{"compound": "face-centered cubic Au", "measured": "volume 16.88 Å³/atom (293 K, diffraction)", "method": "PBE", "volume per atom [A^3/atom]": 18}
{"compound": "Ba2N", "space_group": "R-3m", "method": "WC", "remark": "doubtful: it includes the strain energy of another functional's geometry", "formation energy from the elements [eV/atom]": -0.7}
{"compound": "2H-LiNbS2", "method": "PET-MAD-S 1.6 (machine-learned potential)", "isotropic average of the lattice thermal conductivity tensor at room temperature [W m⁻¹ K⁻¹]": 15.65, "lattice thermal conductivity perpendicular to the c axis at room temperature [W m⁻¹ K⁻¹]": 21.80, "lattice thermal conductivity parallel to c (300 K) [W m⁻¹ K⁻¹]": 3.354, "average lattice thermal conductivity of the isotopically pure crystal at room temperature [W m⁻¹ K⁻¹]": 15.88}
{"compound": "GaAl3N2As2", "space_group": "P-4m2", "method": "PBEsol", "remark": "without LO-TO splitting", "ω_max(Γ) [cm^-1]": 540}
{"compound": "body-centered cubic Mo", "measured": "volume 15.57 Å³/atom (diffraction)", "method": "RPBE", "volume per atom [A^3/atom]": 16}
{"compound": "RbCl", "space_group": "Pm-3m", "measured": "RbCl (cubic, Fm-3m): density 2.76 g/cm³ (298 K)", "method": "PBEsol", "ρ_calc [g cm⁻³]": 3.418, "mean nearest-neighbour (NN) spacing [angstrom]": 3.367, "lattice parameter a [angstrom]": 3.887, "avg. NN distance at the Rb site (8 neighbors) [angstrom]": 3.367}
{"compound": "ordered ZnSe0.25Te0.75", "space_group": "P-4m2", "method": "PET-OMAD-S (machine-learned potential)", "modulus of rigidity (Hill average) [GPa]": 23.71, "polycrystalline Young's modulus (Hill) [GPa]": 61.57, "C11 [GPa]": 88.91, "C12 [GPa]": 22.67, "C13 [GPa]": 41.19, "C33 [GPa]": 70.45}
{"compound": "AlB2N2P", "space_group": "I-4m2", "system": "-1.2% isotropic strain within the (001) plane", "method": "HSE06@PBE", "theoretical minimum direct band gap [eV]": 2.122}
{"compound": "ScPd3", "space_group": "Pm-3m", "system": "fixed YPd3 cell", "method": "PBEsol", "C44 [GPa]": 67.63, "VRH Poisson's ratio": 0.293, "longitudinal sound speed in the polycrystalline material [km/s]": 4.419, "transverse sound velocity vt of the polycrystalline aggregate [km/s]": 2.389, "θD from elastic constants [K]": 310.6}
{"compound": "2H-SnS2", "space_group": "P-3m1", "system": "-1% biaxial strain in the (0001) plane", "method": "PET-OMAD-S+D3(BJ) (machine-learned potential)", "volume per atom [A^3/atom]": 21}
{"compound": "LiI", "space_group": "P63mc", "method": "PBEsol", "energy relative to the rock-salt phase [meV/atom]": 9.80}
{"compound": "ordered Mg0.5Cd0.5S", "space_group": "P3m1", "method": "LDA", "volume per atom [A^3/atom]": 23}
{"compound": "BaAlGeH", "space_group": "P3m1", "system": "under 4 GPa pressure", "measured": "BaAlGeH (P3m1) at ambient pressure: volume 21.32 Å³/atom (300 K, diffraction)", "method": "PBEsol", "volume per atom [A^3/atom]": 19}
{"compound": "AlC2", "space_group": "P6/mmm", "system": "fixed AlB2 cell", "method": "r2SCAN", "mean nearest-neighbour (NN) spacing [angstrom]": 1.945, "avg. NN distance at the C site (3 neighbors) [angstrom]": 1.729}
{"compound": "BaGe", "space_group": "Cmcm", "method": "PBEsol", "remark": "doubtful", "λ": 0.221, "electronic MFP λe (T = 300 K) [nm]": 8.225}
{"compound": "LiCu2Al", "space_group": "Fm-3m", "method": "PBEsol", "compression modulus [GPa]": 97}
{"compound": "In3NP2", "space_group": "P3m1", "method": "HSE06", "theoretical band gap Eg [eV]": 0.0}
{"compound": "NaNCO", "space_group": "R3m", "method": "PBEsol", "C44 [GPa]": 0.50}
{"compound": "CdZnSSe", "space_group": "R3m", "method": "PBE", "hole effective mass (harmonic mean over directions) [mₑ]": 0.262}
{"compound": "ScGaAlN3", "space_group": "I4mm", "system": "under +4.5% shear between [110] and [001]", "method": "LDA", "hole effective mass (harmonic mean over directions) [mₑ]": 0.333}
{"compound": "wurtzite ZnS", "measured": "volume 19.81 Å³/atom (diffraction)", "method": "PBE", "volume per atom [A^3/atom]": 20}
{"compound": "TiRu3Nb2", "space_group": "P-3m1", "method": "MACE-MPA-0 (machine-learned potential)", "volume per atom [A^3/atom]": 16}
{"compound": "c-BP", "system": "under 12 GPa pressure", "measured": "BP (F-43m) at ambient pressure: volume 11.77 Å³/atom (diffraction)", "method": "PBE", "volume per atom [A^3/atom]": 11}
{"compound": "ScGe", "space_group": "Cmcm", "measured": "a = 4.007, b = 10.06, c = 3.762 Å (powder, diffraction, on the paper's own axes)", "method": "PBEsol", "ρ_calc [g cm⁻³]": 5.258, "mean nearest-neighbour (NN) spacing [angstrom]": 2.664, "lattice parameter a [angstrom]": 3.977, "cell length b [angstrom]": 10.00, "cell length c [angstrom]": 3.734, "avg. NN distance at the Sc site (15 neighbors) [angstrom]": 3.208}